DFT results

| crystal | theory | volume [Å³ per atom] | experimental value |
|---|---|---|---|
| orthorhombic K2SO4 | vdW-DF-cx | 16 | volume 15.50 Å³/atom (diffraction) |